DFT results

Compound & Space group & Case & Theory & Remark & Result & observed \\
\hline
Mg2Cd2Zn3Se7 & R3m & - & RPBE & - & directional harmonic mean hole mass ⟨1/m$_{h}$*⟩⁻¹ 0.374 m_e; G$_{H}$ 18.60 GPa; modulus of elasticity (Hill average) 49.52 GPa; single-crystal elastic constant C11 77.99 GPa; single-crystal elastic constant C12 35.59 GPa & - \\
LaAuO$_{2}$ & R-3m, #166 & - & MACE-MPA-0 (machine-learned potential) & - & enthalpy of formation -2.35 eV per atom & - \\
In$_{6}$Sn & C2/m, #12 & - & PBE & doubtful: it includes the strain energy of another functional's geometry & enthalpy of formation 0.03 eV per atom & - \\
Zn$_{3}$TeO$_{6}$ & R3, #146 & -1.2% (0001) biaxial strain & PBEsol & - & theoretical direct gap E$_{g}$,dir 1.235 eV & - \\
NbVO$_{5}$ & Cm, #8 & -1.6% (001) biaxial strain & HSEsol & - & theoretical energy band gap 3.16 eV & - \\
In$_{3}$GaSe$_{3}$S & P3m1, #156 & -1.5% (0001) biaxial strain & r²SCAN+rVV10 & - & directional harmonic mean hole mass ⟨1/m$_{h}$*⟩⁻¹ 0.311 m_e; total energy per atom referenced to zero strain 3.822 meV/atom; mean in-plane normal stress in the tension-positive convention -1.530 GPa & - \\
TiV$_{2}$NbSi$_{8}$ & Pmm2, #25 & -1% (001) biaxial strain & PBEsol & - & electronic density of states near the Fermi level (within about 0.4 eV) 0.510 states/eV per atom & - \\
Ba$_{2}$LaAg$_{5}$Te$_{6}$ & C2/m, #12 & - & HSE06@PBE & - & theoretical energy band gap 1.54 eV & - \\
Ti$_{8}$Si$_{5}$Ge$_{3}$ & Pm, #6 & -1% (001) biaxial strain & PBEsol & - & atomic volume 14.6 Å^3/atom & - \\
CdZnSe$_{2}$ & P-4m2, #115 & - & PBE0 & - & theoretical energy band gap 2.56 eV & CdZnSe2 (alloy, F-43m): band gap 2.1 eV (experimental value quoted from Adachi's 2009 compilation) \\
Na$_{2}$Mn$_{2}$AsSb & P4mm, #99 & - & PBEsol & not the ground state & unit-cell parameter a 3.919 Å; cell length c 7.583 Å; D$_{calc}$ 5.027 g/cm^3; mean nearest-neighbour (NN) spacing 2.641 Å & - \\
19H-SiC & P3m1 & - & PBE & - & theoretical direct gap E$_{g}$,dir 3.095 eV & SiC (cubic, F-43m): smallest direct gap 6.0 eV (300 K) \\